crystal & space group & experimental value & theory & remark & calculated bandgap [eV] \\
\hline
Cu$_{3}$YTe$_{3}$ & R$\bar{3}$ & Cu3YTe3 (trigonal, P-3): band gap 0.72 eV (thermal gap from conductivity) & HSE & - & 1.29 \\
double perovskite YSr$_{2}$SbO$_{6}$ & - & - & HSE & - & 5.78 \\
double perovskite TaInCa$_{2}$O$_{6}$ & - & - & HSE & - & 5.69 \\
Nb3Fe3C & Fd-3m & - & r²SCAN & - & 0.00 \\
MgBa$_{2}$F$_{6}$ & I4/mmm & - & GW (G0W0 from r²SCAN) & - & 11.03 \\
HgCa$_{2}$Sb$_{2}$ & Cmc2$_{1}$ & - & HSE & - & 0.73 \\
copper tungsten selenide (Cu$_{2}$WSe$_{4}$) & I$\bar{4}$2m & - & HSEsol & - & 2.03 \\
SnHg$_{3}$F$_{6}$ & C2/m & - & HSE & - & 2.82 \\
silicon(IV) fluoride (SiF$_{4}$) & P4$_{2}$/nmc & - & r²SCAN+rVV10 & - & 8.68 \\
trigonal potassium germanium fluoride & - & - & HSE & - & 8.63 \\
strontium metaniobate (SrNb$_{2}$O$_{6}$) & Amm2 & SrNb2O6 (P21/c): band gap 4.18 eV (powder, UV-vis diffuse reflectance absorption edge) & r²SCAN & - & 2.41 \\
AlYF$_{6}$ & Fm$\bar{3}$m & - & r²SCAN & - & 8.16 \\
BiLi$_{2}$Na & Fm$\bar{3}$m & - & HSE & - & 0.85 \\
SrPr$_{3}$IrP$_{3}$ & R$\bar{3}$m, no. 166 & - & GGA-PBEsol & 4f levels left out & 0.00 \\
VScH$_{4}$ & P4/mmm & - & HSE & - & 0.00 \\
BiZr & P6$_{3}$/mmc & - & HSE & - & 0.00 \\